With SevenNet-0+D3(BJ) (machine-learned potential), we obtain for Sc6AlN7 (space group Immm) a cell volume per atom of 10.8 A^3/atom.
Calculations on Ca2TiSnO6 (space group Pmm2) with DFT-PBEsol yield a D_calc of 4.544 g/cm3, a mean nearest-neighbor separation of 2.007 Å, an a-axis length of 3.914 Å, a lattice constant b of 7.788 Å, a c-axis length of 4.109 Å and an average distance from the Ca site to its 12 nearest neighbors of 2.823 Å.
Calculations on CaZnSeTe (space group R3m) with DFT-PBEsol yield a cell volume per atom of 24.4 A^3/atom.
With MACE-MPA-0+D3(BJ) (machine-learned potential), we obtain for Sr2InSbO6 (space group P4/mmm) (on the lattice of Ba2InSbO6) a c44 of 24.03 GPa and a VRH Poisson's ratio of 0.289.
With DFT-r2SCAN, we obtain for RuCu (space group Pm-3m) (at 12 GPa) a density of states N(E) averaged over approximately EF ± 0.2 eV of 1.151 states/eV per atom and a mean Fermi speed of 4.082 10⁵ m/s.
With DFT-PBEsol, we obtain for NaCuVO4 (space group Cmcm) an a-axis length of 5.611 Å, a lattice constant b of 8.538 Å, a c-axis length of 6.882 Å, a D_calc of 4.059 g/cm3 and a mean nearest-neighbor separation of 1.814 Å.
With PET-OMat-S (machine-learned potential), we obtain for cadmium chromium sulfide thiospinel (+1% biaxial strain in the (001) plane) a strain energy per atom of 0.889 meV atom⁻¹ and an avg. in-plane stress (+ = tension) of 0.786 GPa.
Calculations on Sn3SSe5 (space group R3) (+1.5% biaxial strain in the (0001) plane) with HSE06@PBE yield a calculated lowest direct bandgap of 1.188 eV. Measurements on unstrained Sn3SSe5 (alloy, P-3m1) find an optical gap of 1.41 eV (300 K, piezoreflectance).